First-principles data

- Y2RePt3Si4 (P-4m2), +1.5% biaxial strain in the (001) plane: PET-MAD-S 1.6 (machine-learned potential) volume 17.3 Å³ per atom
- CoIn6 intermetallic (P4/mmm, No. 123), under uniaxial strain of +1% in the [100] direction: HISS volume 22.7 Å³ per atom
- BaTi2HfO6 (barium titanium hafnium oxide) (P4/mmm, No. 123): r²SCAN volume 11.8 Å³ per atom
- Ta7Cr intermetallic (C2/m, No. 12): GGA-PBEsol volume 16.9 Å³ per atom
- ordered CaNiSi0.75Ge0.25 (R3, No. 146), +4.5% equibiaxial strain in (0001): HSE volume 20.2 Å³ per atom
- Ta3Co4Ge2Si2 (Immm): r²SCAN+rVV10 volume 13.1 Å³ per atom
- HgPbSTe (R3m, No. 160): optB88-vdW volume 36.1 Å³ per atom
- Ta4V3 (P6/mmm): GGA-PBEsol volume 15.8 Å³ per atom
- YRh3B2 (yttrium rhodium boride) (P6/mmm, No. 191): vdW-DF2 volume 14.3 Å³ per atom
- C5H8NO3PS (P2_1/c, No. 14), 3 GPa: MACE-MPA-0+D3(BJ) (machine-learned potential) (remark: doubtful: it relaxed to a cell whose proportions differ from the given one's by over 8%) volume 9.2 Å³ per atom; vs observed: C5H8NO3PS (P21/c) at ambient pressure: volume = 10.40 Å³/atom (200 K, diffraction)
- VFeCoGe (vanadium iron cobalt germanide) (P4mm, No. 99): TM volume 11.7 Å³ per atom
- La8In6AlTl (Fmm2): GGA-PBEsol volume 31.3 Å³ per atom